First-principles data

We ran GGA-PBEsol on the (100) surface of Nb3Sb (Pm-3n) and found that its surface energy γ is 2.30 J m-2.
When W3Ge4 (I4/mmm) is calculated with r2SCAN meta-GGA, the volume per atom is 15.1 A^3/atom.
When an interstitial Co atom (Co(i)) in tetragonal SrHfO3 is calculated with r2SCAN, against HSE06's band edges, the E_C − E_D is 1.53 eV, the energy separation between the deepest defect level and the nearest band edge is 2.64 eV and the acceptor CTL w.r.t. VBM is 4.48 eV.
When BaGa2B2O7 (Cmcm) is calculated with an optimally tuned hybrid (PBE-based, with a spin-orbit correction), the calculated smallest vertical gap minus fundamental gap at the optimally tuned hybrid level is 0.02 eV.
We ran HSE06 hybrid DFT on orthorhombic SrAu2SnS4 (I222) and found that its volume per atom is 26.7 A^3/atom.
When orthorhombic Y11Al20WO48 (F222) is calculated with r2SCAN meta-GGA, the volume per atom is 10.8 A^3/atom.
As measured, Cu2Sb (P4/nmm) has a volume of 16.28 Å³/atom (diffraction). When cuprostibite (Cu2Sb) is calculated with r2SCAN meta-GGA, the volume per atom is 16.1 A^3/atom.
We ran r2SCAN meta-GGA on monoclinic Cd3UO6(10-2) (P21/c) and found that its surface energy γ is 0.96 J m-2.
When SrPbO3 (Pnma) is measured, the band gap is 1.76 eV (optical). We ran HSE06 hybrid DFT on orthorhombic perovskite SrPbO3 and found that its calculated band gap E_g is 1.38 eV.
When Mg5Nb4O15 (P-3c1) is calculated with r2SCAN meta-GGA, the ΔE_f is -2.79 eV/atom.
When orthorhombic BaAgIn4 (Cmcm) is calculated with r2SCAN meta-GGA, the ΔE_f is -0.37 eV/atom.
We ran r2SCAN, against HSE06's band edges on interstitial Ag in Ca2Bi2O5 (P-1) and found that its E_C − E_D is 1.30 eV, its acceptor CTL w.r.t. VBM is 2.46 eV and its energy separation between the deepest defect level and the nearest band edge is 1.30 eV.
Experimentally, CrB2 (P6/mmm) has a shear modulus of 175 GPa (single crystal, 300 K, rectangular parallelepiped resonance) and a Young's modulus of 540 GPa. We ran r2SCAN meta-GGA on rhombohedral CrB2 (R-3m) and found that its elastic shear modulus is 251 GPa and its elastic modulus is 580 GPa.
When trigonal TaVI6 (P-31m) is calculated with r2SCAN meta-GGA (remark: the magnetic order is undecided), the magnetic moment is 0.00 Bohr magnetons per atom.
We ran GGA-PBEsol on orthorhombic Hf3GeN (Cmcm) and found that its compression modulus is 182 GPa.
We ran GW (G₀W₀@r2SCAN) on tetragonal Nd5AgSe8 (I-4) (remark: 4f levels left out) and found that its calculated band gap E_g is 2.50 eV.
When Sr2Rh3Zn (R-3m) is calculated with r2SCAN meta-GGA, the mean energy for a set of vacant lattice sites is 1.26 eV.
Experimentally, Ba2SiO4 (Pnma) has a volume of 15.84 Å³/atom (diffraction). We ran r2SCAN meta-GGA on orthorhombic Ba2SiO4 (Pnma) and found that its volume per atom is 18.7 A^3/atom.
We ran r2SCAN, against HSE06's band edges on Bi on Te's site in TeSO4 (Cc) and found that its acceptor CTL w.r.t. VBM is 1.17 eV and its energy separation between the deepest defect level and the nearest band edge is 1.17 eV.
When a neutral missing Ba atom (v(Ba)) in hexagonal LiBaSb (P63/mmc) (Ba-rich limit) is calculated with r2SCAN+rVV10, the defect formation energy is 4.03 eV.
When tetragonal Cr2TeO6(110) (P42/mnm) is calculated with the study of adsorption in HSE06 (starting from r2SCAN's structures), the ΔE_H* (HSE06) is -2.72 eV.
When orthorhombic FeB2 (Pnma) is calculated with r2SCAN+rVV10, the lowest formation energy of an A_B + B_A antisite defect pair is 4.62 eV.
When orthorhombic BaSiN2 (Cmce) (gap: HSE06, wavelength: 589, thickness: 500) is calculated with an independent-particle absorption spectrum (r2SCAN, shifted to HSE06's gap), the calculated offset of the absorption edge above E_g is 0.34 eV, the index of refraction n for 589 nm light is 2.22 and the birefringence (λ = 589 nm) is 0.028.
When monoclinic Pb24O47(OH) (Pm) (spin-unpolarized) is calculated with r2SCAN meta-GGA, the volume per atom is 14.0 A^3/atom.
We ran r2SCAN meta-GGA on eta-Mn3N2 and found that its volume per atom is 10.6 A^3/atom.
We ran r2SCAN meta-GGA on the (001) surface of Fe3Co4Ge (P4/mmm) and found that its surface energy γ is 2.38 J m-2.
We ran r2SCAN, against HSE06's band edges on Cu on Zn's site in Zn2Si2SbAs3 (C2) and found that its acceptor CTL w.r.t. VBM is 0.04 eV and its energy separation between the deepest defect level and the nearest band edge is 0.04 eV.
We ran r2SCAN meta-GGA on tetragonal CdGeN2 (I-42d) and found that its ΔE_f is -0.10 eV/atom.
We ran r2SCAN meta-GGA on V2CP MAX phase(10-11) and found that its surface energy γ is 2.10 J m-2.
We ran r2SCAN meta-GGA on monoclinic TmIrO4 (P2/c) and found that its density is 9.69 g/cm³, its energy above the lowest-energy combination of other phases is 82 meV/atom and its total DOS at the Fermi energy is 0.20 per eV per atom.
When Zr2Au3 (P4/nmm) is calculated with r2SCAN meta-GGA (remark: the magnetic order is undecided), the largest atom-resolved magnetic moment is 0.14 μ_B, the saturation magnetisation μ_0M_s is 0.03 T, the absolute spin polarisation at the Fermi level is 19 % and the energy change from FM to the most stable non-FM ordering is 3 meV per magnetic atom.
When monoclinic Cd2Ti3O8 (C2/m) is calculated with HSE06 hybrid DFT, the calculated direct band gap is 4.24 eV and the calculated electronic band gap E_g with SOC included is 4.12 eV.